We ran MACE-MPA-0 (machine-learned potential) on Ga2Zn2Au in Ccc2 (remark: doubtful: it relaxed to a cell whose proportions differ from the given one's by over 8%) and found that its volume per atom is 18.3 A^3/atom.

When an isolated sheet of Ge2Bi3SbTe8 is calculated with HSE06@PBE, the calculated direct gap Eg,dir is 1.344 eV.

When Zn3Sn2Te5 in C2/m is calculated with PBEsol, the formation energy is -0.19 eV/atom.

When SnPbSeTe in P4/mmm is calculated with PBEsol, the cell length a is 4.406 angstrom, the c-axis lattice parameter is 6.199 angstrom, the D_calc is 7.346 g/cm^3, the average nearest-neighbor distance is 3.100 angstrom, the smallest first-neighbour distance of lead is 3.100 angstrom and the maximum first-shell bond length around lead is 3.116 angstrom.

We ran PBE on MoTiH in Cm (-2.4% biaxial strain in the (100) plane) and found that its maximum first-shell bond length around titanium is 1.891 angstrom and its strain along the (100) plane normal is 1.760 %.

We ran PBEsol on MnSnTa2O8 in C2/m and found that its maximum spin magnetic moment on a single atom is 4.321 μ_B.

When NiAgRh6 in P-6m2 is calculated with MACE-MPA-0 (machine-learned potential), the volume per atom is 14.2 A^3/atom.

When SnAlCo3S2 in R-3m is calculated with PBE (remark: doubtful: the gap is so narrow that the bands may be crossed or inverted), the calculated direct gap Eg,dir is 0.401 eV.

When NbFePb2O6 in Fm-3m (spins alternating (111) planes) is calculated with PBEsol (remark: doubtful), the maximum spin magnetic moment on a single atom is 3.946 μ_B and the relative energy vs. the run started from ferromagnetic order is -3.47 meV per Fe atom. Measurements on PbFe0.5Nb0.5O3 (alloy, rhombohedral perovskite, R3) find an ordered moment of 2.55 μB (polycrystal, for Fe, 4.2 K, neutron diffraction).

When a sheet of MoSSe (-1% biaxial strain in its plane) is calculated with r²SCAN, the CBM depth below vacuum is 4.07 eV.

When GeSb2Se4 in R-3m (+1.12% shear strain between [11-20] and [0001]) is calculated with LDA (remark: doubtful), the mean density of states in a window of roughly ±0.2 eV centred on EF is 0.297 states/eV per atom.

We ran vdW-DF-cx on α-HgI2 (remark: doubtful: it relaxed to a cell whose proportions differ from the given one's by over 8%) and found that its calculated direct gap Eg,dir is 1.151 eV. Measurements on it find a band gap of 2.13 eV (tetragonal, 300 K, direct).

When zinc-blende InN (+3% uniaxial strain along [110], other dimensions held) is calculated with PBEsol (remark: without LO-TO splitting), the top zone-centre optical mode is 436 cm^-1. In experiments on InN (F-43m), the highest zone-centre phonon is 457 cm⁻¹ (film, Raman scattering).

We ran PBE on Ge3SiO8 in C2 (+3% uniaxial strain along [100]) and found that its CBM effective mass is 0.53 m0.

When β-CuSe is calculated with vdW-DF-C09, the volume per atom is 19.5 A^3/atom. Experiment gives CuSe (P63/mmc) a volume of 19.31 Å³/atom (diffraction).

When CsLiBi2O6 in R3 is calculated with MACE-MPA-0 (machine-learned potential), the volume per atom is 15.7 A^3/atom.

When Cs2HgInBr6 in P4/mmm is calculated with optB88-vdW, the formation energy is -1.69 eV/atom.

When BN in P6_3/mmc (-0.5% biaxial strain in the (0001) plane) is calculated with LDA, the calculated direct gap Eg,dir is 3.432 eV. When BN (hexagonal (layered), P63/mmc) is measured, the smallest direct gap is 6.42 eV (film, 300 K, photocurrent excitation spectroscopy).

When Sn2GeSi in P-4m2 (-1.5% biaxial strain in the (001) plane) is calculated with LDA, the lowest optical-branch frequency at the BZ center (negative for an imaginary mode) is 54.61 cm^-1.

When B2AlP2As in P3m1 (+2.4% uniaxial strain along [0001]) is calculated with PBE, the strain averaged over the two transverse directions is -0.360 %.

We ran LDA on NiBN2 in P-6m2 and found that its volume per atom is 10.6 A^3/atom.

We ran PBEsol on SnIn in P6_3/mmc and found that its mean density of states in a window of roughly ±0.2 eV centred on EF is 0.553 states/eV per atom.

We ran PBE on Ta2NbZrSi4 in Pmmm and found that its mean density of states in a window of roughly ±0.2 eV centred on EF is 0.430 states/eV per atom.

We ran GW (G₀W₀@PBE) on cubic ZrBaO3 and found that its calculated direct gap Eg,dir is 4.840 eV. Experimentally, it has a smallest direct gap of 5.3 eV (cubic perovskite, Γ-Γ).